DFT results

SiGe3 [Cmcm, No. 63] by PBE (remark: doubtful: the gap is so narrow that the bands may be inverted) -> average electron effective mass 0.09 m₀
PbHg2SnO5 [P3m1] by PBE+D3(BJ) -> cell volume per atom 16.0 Å^3/atom
SnGeSi6 [P-42m, No. 111], at 3 GPa by PBEsol -> cell volume per atom 21.2 Å^3/atom
Bi3Mn2FeO9 [C2/m, No. 12] by PBE+U -> cell volume per atom 12.7 Å^3/atom
VRhO3 [R3c] by r²SCAN -> maximum site-projected spin moment 1.800 μ_B
TiTaW6 [Pmmm, No. 47], +1.6% biaxial strain in the (001) plane by PET-MAD-S 1.6 (machine-learned potential) -> cell volume per atom 16.5 Å^3/atom
4H-SiC [P63mc], -0.5% biaxial strain in the (0001) plane by PBEsol -> cell length a 3.064 angstrom, c lattice constant 10.09 angstrom, calculated density 3.245 g/cm3, average nearest-neighbor distance 1.879 angstrom, shortest center-to-vertex distance in the Si coordination polyhedron 1.877 angstrom, maximum first-shell bond length around silicon 1.894 angstrom; vs measured: unstrained SiC (4H, P63mc): a = 3.079, c = 10.073 Å, density = 3.16 g/cm³
L12 Cu3Zn by PBEsol (remark: doubtful) -> N(E) within ~0.2 eV of EF 0.282 states/eV per atom
IrPdGeSi [Pmn21] by PBE -> enthalpy of formation -0.46 eV/atom
CuLi2Sn [Fm-3m] by PET-OMat-S (machine-learned potential) -> minimum optical phonon frequency ω_min at the Γ point (imaginary modes negative) 71.81 cm-1
CdZn5O6 [P3m1] by PBE -> cell volume per atom 13.0 Å^3/atom
Na3LiS4 [P3m1, No. 156], -2% biaxial strain in the (0001) plane by SCAN -> calculated Eg^dir 1.510 eV
GeSi3 [R3m] by HSEsol -> calculated band gap Eg 1.01 eV
WMoO6 [P21, No. 4], -2.25% uniaxial strain along [010], other dimensions held by PBEsol (remark: doubtful) -> direction-averaged hole mass mh (harmonic mean) 1.648 m₀
MnFeNi2 [Pmmm, No. 47], +1% biaxial strain in the (001) plane by PBEsol -> N(E) within ~0.4 eV of EF 0.959 states/eV per atom, maximum site-projected spin moment 2.802 μ_B, strain energy per atom 2.672 meV/atom, half-trace of the in-plane stress tensor (compression negative) 4.193 GPa
Ta2VP3 [P-6] by PBEsol -> cell volume per atom 16.7 Å^3/atom
K2RbBiCl6 [Fm-3m, No. 225] by PBE -> calculated band gap Eg 3.86 eV
Ag3Cu3Sn2 [Pmm2], -1.5% biaxial strain in the (100) plane by PBE -> N(E) within ~0.2 eV of EF 0.265 states/eV per atom
zincblende CdS by PBE -> calculated density 4.597 g/cm3, average nearest-neighbor distance 2.569 angstrom, cell length a 5.932 angstrom, min. NN distance for Cd 2.569 angstrom; vs measured: density = 4.82 g/cm³ (cubic), a = 5.832 Å (X-ray diffraction)
Sn2CdZnO4 [P4/mmm, No. 123] by revTPSS -> N(E) within ~0.2 eV of EF 0.172 states/eV per atom
MgO, +4.5% biaxial strain in the (111) plane by LDA -> cell volume per atom 9.9 Å^3/atom; vs measured: unstrained MgO (Fm-3m): volume = 9.35 Å³/atom (300 K, diffraction)
MgPt2 [Fd-3m], on the lattice of NaPt2 by PBE -> minimum optical phonon frequency ω_min at the Γ point (imaginary modes negative) -37.07 cm-1
YCo5 [P6/mmm, No. 191], -2.25% uniaxial strain along [0001] by r²SCAN -> N(E) within ~0.2 eV of EF 1.196 states/eV per atom, spin polarization near the Fermi level -79.28 %, maximum site-projected spin moment 1.736 μ_B; vs measured: unstrained YCo5 (P6/mmm): ordered moment = 1.48 μB (for Co, 290 K, neutron powder diffraction)
orthorhombic GdScO3 by PBE -> cell volume per atom 12.8 Å^3/atom; vs measured: volume = 12.47 Å³/atom (diffraction)